DFT results

crystal, space group, case, theory, remark, volume [Å3/atom], experimental value
scandium bismuth iron oxide ScBi₂FeO₆, "R3, no. 146", +0.75% uniaxial deformation along [0001], PET-OMat-S (machine-learned potential), not the ground state, 14, -
BiI, F-43m, -, r2SCAN+D3(BJ), -, 52, BiI (C2/m): volume 39.31 Å³/atom (diffraction)
ordered AlTe₀.₅Se₀.₂₅S₀.₂₅, "P3, no. 143", -, PBE+D3(BJ), -, 26, -
IrPtGe2, Pmn21, at 12 GPa, GGA-PBEsol, -, 15, -
wurtzite CdSe, P63mc, -0.5% uniaxial strain along [0001], LDA, -, 27, unstrained CdSe (P63mc): volume 28.05 Å³/atom (diffraction)
ordered Ba₀.₅Sr₀.₅HfO₃, "Fm-3m, no. 225", -1.2% equibiaxial strain in (001), r²SCAN, -, 14, -
CuAu-ordered GaAs₀.₅Sb₀.₅, "P-4m2, no. 115", -, PBE+D3(BJ), -, 26, -
hafnium oxide HfO₂, "P4₂/nmc, no. 137", at p = 12 GPa, r²SCAN, -, 10, HfO2 (P21/c) at ambient pressure: volume 11.53 Å³/atom (diffraction)
NbSiC2, P3m1, +1.6% biaxial strain in the (0001) plane, PET-OMat-S (machine-learned potential), -, 13, -
MoSiC₂, "P3m1, no. 156", -, GGA-PBEsol, -, 11, -
WSeTe, "P6₃mc, no. 186", -1.5% equibiaxial strain in (0001), optB88-vdW, -, 23, -
ordered Ga₀.₅Al₀.₅Sb, "Cm, no. 8", +3% uniaxial deformation along [010], PET-OMat-S+D3(BJ) (machine-learned potential), -, 29, -
cubic AlP, -, at p = 6 GPa, RPBE+D3, -, 19, -
Pb2ZrTiO6, Pmm2, -1.2% biaxial strain in the (010) plane, PET-MAD-S 1.6 (machine-learned potential), -, 14, -
potassium lithium lutetium chloride K₂LiLuCl₆, "R-3m, no. 166", -, WC, -, 26, -
ordered NiGe₀.₅Si₀.₅, "Pmc2₁, no. 26", -, SevenNet-0 (machine-learned potential), -, 13, -
clinocervantite (SbO₂), -, -, GGA-PBEsol, -, 13, volume 12.66 Å³/atom (diffraction)
In, Im-3m, -, PET-OMat-S (machine-learned potential), -, 28, In (I4/mmm): volume 26.14 Å³/atom (diffraction)
Al₃As₂Sb, "P3m1, no. 156", +0.75% uniaxial deformation along [0001], GGA-PBEsol, -, 25, -
MnCoNi6, P4/mmm, +0.8% biaxial strain in the (001) plane, MEAM (force field), -, 11, -
Sn₂TiS₄Se₂, "P-3m1, no. 164", +0.8% equibiaxial strain in (0001), PBE+D3(BJ), -, 22, -
Mg-La-Y compound Mg₅LaY₄, "P4/mmm, no. 123", -1.5% uniaxial deformation along [100], optB88-vdW, -, 27, -
strontium titanium niobium oxide Sr₂TiNbO₆, "P4/mmm, no. 123", +1.5% equibiaxial strain in (001), GGA-PBE, -, 13, -
InB₅N₆, "R32, no. 155", -, PBE+D3(BJ), -, 10, -